Calculated properties

Q: What does HSE06@PBE give for HfO8Zr3 (I-42m)?
A: The calculated minimum direct band gap is 6.197 eV.

Q: What does GGA-PBEsol give for B2PN (P-4m2) (-0.8% biaxial strain in the (001) plane)?
A: The strain energy per atom is 1.836 meV/atom and the average in-plane normal stress (+ tensile, − compressive) is -4.118 GPa.

Task: estimate the HSE result for CuS2Sb (Pnma) (-0.5% axial strain in the [001] direction).
Answer: calculated minimum direct band gap 1.780 eV
In experiments on unstrained CuS2Sb (Pnma), the smallest direct gap is 1.6 eV (300 K, optical absorption).

Q: What does DFT-LDA give for super-Cmcm InSb?
A: The DOS near E_F (about ±0.4 eV) is 0.387 states/eV per atom, the Voigt–Reuss–Hill shear modulus is 14.25 GPa, the E_Hill is 37.65 GPa, the ν_VRH is 0.321, the isotropic aggregate V_P is 2.712 km/s and the shear sound speed (polycrystalline) is 1.391 km/s.
As measured, InSb (F-43m) has a Poisson's ratio of 0.298 (isotropic average of measured elastic constants), a longitudinal speed of sound of 3.59 km/s (293 K) and a transverse speed of sound of 1.91 km/s (293 K). As measured, InSb (zincblende, F-43m) has a shear modulus of 24.2 GPa (isotropic polycrystal average) and a Young's modulus of 61.9 GPa (isotropic polycrystal average).

Task: estimate the r²SCAN result for Al6CuIr (P-6m2) (at a pressure of 5 GPa).
Answer: DOS near E_F (about ±0.2 eV) 0.293 states/eV per atom

Q: What does r2SCAN0 give for InN2Sc (P4/mmm)?
A: The calculated E_g is 2.79 eV.

Task: estimate the GGA-PBE result for CdHgSe2 (P-4m2).
Answer: elastic tensor component C44 21.12 GPa, ν_VRH 0.353, isotropic aggregate V_P 3.124 km/s, shear sound speed (polycrystalline) 1.488 km/s and θ_D^el 160.0 K

Task: estimate the SCAN result for AsNi2Sb (P-6m2).
Answer: heat of formation -0.29 eV atom⁻¹

Task: estimate the GGA-PBE result for cubic O3SrV (alternating spin-up and spin-down (001) planes).
Answer: average volume per atom 11.5 Å³ per atom
Experiment gives O3SrV (Pm-3m) a volume of 11.32 Å³/atom (diffraction).

Task: estimate the PBE+D3(BJ) result for S3TeW2 (P3m1) (under uniaxial strain of -3.6% in the [1-100] direction, other dimensions fixed).
Answer: average nearest-neighbour interatomic distance 2.440 Å, shortest W–X distance (X in the first shell) 2.382 Å and longest W–X distance (X = first-shell neighbor) 2.711 Å

Q: What does HSE06@PBE give for AgHF2 (R-3m)?
A: The calculated minimum direct band gap is 3.702 eV.

Task: estimate the GGA-PBE result for Ag2I6LiSb (P4/m).
Answer: min. optical phonon freq. at Γ (imag. as negative) -58.48 1/cm

Task: estimate the GFN1-xTB (tight binding) result for Co3PdSi4 (Pm).
Answer: min. optical phonon freq. at Γ (imag. as negative) 106.2 1/cm

Task: estimate the rSCAN result for antifluorite K2Te ((110) biaxial strain, ε = +0.5%).
Answer: calculated E_g 2.41 eV

Q: What does GGA-PBEsol give for Al2NbO8Ta (Immm)?
A: The average volume per atom is 10.3 Å³ per atom.

Task: estimate the B3PW91 result for BaK2S2 (P-3m1).
Answer: calculated E_g 4.24 eV